compound; space group; system; method; remark; volume per atom [Å³/atom]; experimental value
In4N3Sb; No. 156; at a pressure of 2 GPa; LDA; -; 18.4; -
AuAgHg2; No. 225; -; GGA-PBE; -; 20.4; -
CsCl-type SiRu; No. 221; under biaxial strain of -1.6% in the (001) plane; AM05; -; 12.1; -
NiFe; No. 227; -; GGA-PBEsol; -; 10.8; NiFe (P4/mmm): volume = 11.49 Å³/atom (diffraction)
HfTi3O8; No. 47; +1.6% axial strain in the [010] direction; r²SCAN; -; 11.1; -
chromous bromide; No. 136; -; rev-vdW-DF2; -; 25.6; -
HfTa3Si2Ge2; No. 6; at a pressure of 3 GPa; GGA-PBE; -; 16.2; -
LaFe4Sb12; No. 204; -; GGA-PBE; -; 22.8; -
ilmenite-type sodium metabismuthate; -; -; SevenNet-l3i5 (machine-learned potential); -; 15.2; volume = 14.30 Å³/atom (diffraction)
3R-copper aluminum dioxide; -; under biaxial strain of -1.2% in the (0001) plane; LDA; -; 9.4; unstrained CuAlO2 (R-3m): volume = 10.04 Å³/atom (diffraction)
Ti3PtSi4; Pm; -1.5% biaxial strain in the (001) plane; GGA-PBE; -; 14.9; -
Co3PtSi4; R3; -; GGA-PBEsol; -; 11.5; -
Ir3Ni3Cd8; No. 12; under biaxial strain of +2.4% in the (010) plane; GGA-PBE; -; 18.2; -
GeSi3C4; P3m1; +0.75% uniaxial strain along [0001]; GFN1-xTB (tight binding); -; 11.6; -
TaNb2N3; No. 38; +1.5% axial strain in the [010] direction; MACE-MPA-0 (machine-learned potential); -; 11.0; -
PtCu2; No. 164; -; EAM (force field); -; 12.4; -
trigonal barium silicide; -; -; r²SCAN; -; 25.6; volume = 25.20 Å³/atom (diffraction)
cadmium manganite; No. 70; -; MACE-MPA-0 (machine-learned potential); doubtful; 12.6; -
Fe4GaAlB4; No. 65; FM spin arrangement; GGA-PBE; -; 9.2; -
LaYNb2O8; No. 5; -0.5% axial strain in the [010] direction; GGA-PBE; -; 13.4; -
Sc2InGaO6; No. 164; +3% axial strain in the [11-20] direction; PET-MAD-S 1.6 (machine-learned potential); -; 12.2; -
rhombohedral barium metatitanate; No. 160; at a pressure of 5 GPa; rigid-ion Morse (force field); doubtful; 12.5; BaTiO3 (R3m) at ambient pressure: volume = 12.84 Å³/atom (diffraction)
B1 sodium hydride; -; -; LDA; -; 13.0; volume = 14.53 Å³/atom (diffraction)
PbGeSTe; No. 59; -; GGA-PBE; -; 27.3; -